Crystal  Space group  System  Method  Remark  Result  lab value
NbTaLiKS6  R3, rhombohedral  -  DFT-LDA  doubtful: it includes the strain energy of another functional's geometry  heat of formation -1.17 eV per atom  -
AlB7N6P2  Pm  at 0.5 GPa  PBE+D3(BJ)  -  electronic DOS in a window of about ±0.4 eV centered on the Fermi energy 0.117 states/eV per atom  -
Ni2CuO4  Fd-3m, cubic  -  GGA-PBEsol  -  ρ_calc 6.178 g/cc; average nearest-neighbor distance 1.920 Å; unit-cell parameter a 8.076 Å; ⟨d⟩ from the Ni site to its 6 NNs 1.918 Å  -
Ga5As4Sb  Cm, monoclinic  uniaxial strain ε = +3% along [010]  HSE06@PBE  doubtful: a single step from semilocal orbitals may not be sound here  calculated minimum direct energy gap 0.670 eV  -
GaAlAsSb  R3m  -1% uniaxial strain along [0001]  GGA-PBEsol  -  atomic volume 25.6 Å³ per atom  -
CdSnP2 (cadmium tin diphosphide)  R3m, rhombohedral  -  GGA-PBEsol  -  heat of formation -0.01 eV per atom  CdSnP2 (I-42d): formation enthalpy = -89.8 kJ/mol, or -0.233 eV/atom
ZnMg2O3  P-3m1, trigonal  -  GLLB-SC  -  calculated minimum direct energy gap 5.698 eV  -
alpha-cobalt metal  P63/mmc, hexagonal  -  GGA-PBEsol  -  electronic DOS in a window of about ±0.2 eV centered on the Fermi energy 0.855 states/eV per atom; DOS spin polarization near EF -62.75 %; highest spin moment of any atom 1.580 μ_B  ordered moment = 1.72 μB (for Co, 0 K, neutron diffraction)
Al6Sb5As  Pm, monoclinic  -  GGA-PBEsol  -  minimum first-shell coordination distance d_min of Al 2.486 Å; maximum distance from Al to its first-shell neighbors 2.700 Å  -
Au3CsSe2  P-3m1, trigonal  -  HSE06@PBE  -  calculated VBM–CBM gap 2.10 eV  -
Zn4Sn2SiGeN8  P1  -1% biaxial strain in the (001) plane  PBE0@PBE  -  calculated VBM–CBM gap 3.14 eV  -
full-Heusler AlFe2Ta  -  -  GGA-PBEsol  doubtful  frequency of the lowest Γ-point optical mode (negative values denote imaginary frequencies) 215.4 cm-1  -
HfTiSi2  Cmmm  -  PET-OMAD-S (machine-learned potential)  -  atomic volume 15.7 Å³ per atom  -
CoNiGe2  Pmc21  on the lattice of PdNiGe2  DFT-LDA  -  average nearest-neighbor distance 2.354 Å; ⟨d⟩ from the Co site to its 10 NNs 2.597 Å  -
AlVO3  R32, rhombohedral  -  PBE+U  doubtful: the run may have ended in a false, metastable or unconverged electronic or spin state  calculated VBM–CBM gap 0.00 eV  -
Ge5Si3  Pmm2, orthorhombic  ε = +1.5% along [100], all other strain components zero  GGA-PBEsol  -  calculated VBM–CBM gap 0.32 eV  -
pyrite-type magnesium ditelluride  -  -  PBEsol+D3(BJ)  -  calculated VBM–CBM gap 0.88 eV  -
SiO2 (silicon(IV) oxide)  P6522, hexagonal  uniaxial strain ε = +0.75% along [0001]  GGA-PBE  -  strain energy 0.280 meV atom⁻¹; uniaxial tensile stress (negative in compression) 0.657 GPa  -
wurtz-stannite SnCdLi2S4  -  under biaxial strain of +2.4% in the (001) plane  GGA-PBEsol  -  unit-cell parameter a 8.132 Å; cell length b 7.101 Å; c-axis lattice parameter 6.376 Å; ρ_calc 3.367 g/cc; average nearest-neighbor distance 2.430 Å; minimum first-shell coordination distance d_min of Li 2.423 Å  SnCdLi2S4 (Pmn21): a = 7.955, b = 6.968, c = 6.489 Å (single crystal, 295 K, single-crystal X-ray diffraction, on the paper's own axes)
SnSi5C2  Cm, monoclinic  under biaxial strain of +3% in the (001) plane  GFN1-xTB (tight binding)  -  electronic DOS in a window of about ±0.2 eV centered on the Fermi energy 0.138 states/eV per atom; strain energy 14.21 meV atom⁻¹; mean biaxial stress (tension positive) 4.715 GPa  -
RuCuAl2  Cmme  -1.2% uniaxial strain along [100]  vdW-DF-C09  -  atomic volume 13.2 Å³ per atom  -
AgHf2  I4/mmm, tetragonal  at 6 gigapascals  GGA-PBEsol  -  unit-cell parameter a 3.132 Å; c-axis lattice parameter 11.61 Å; ρ_calc 13.55 g/cc; average nearest-neighbor distance 2.921 Å; minimum first-shell coordination distance d_min of Ag 2.921 Å; maximum distance from Ag to its first-shell neighbors 3.132 Å  -
L12 Pt3Ag  -  uniaxial strain ε = -1.5% along [001]  PET-OMat-S (machine-learned potential)  -  atomic volume 15.9 Å³ per atom  unstrained Pt3Ag (Pm-3m): volume = 14.83 Å³/atom (diffraction)
Sn2SiGeO8  Pmmm, orthorhombic  under biaxial strain of +0.5% in the (001) plane  GGA-PBEsol  -  unit-cell parameter a 3.021 Å; cell length b 6.446 Å; c-axis lattice parameter 6.524 Å; ρ_calc 6.092 g/cc; average nearest-neighbor distance 1.912 Å; minimum first-shell coordination distance d_min of Sn 1.975 Å  -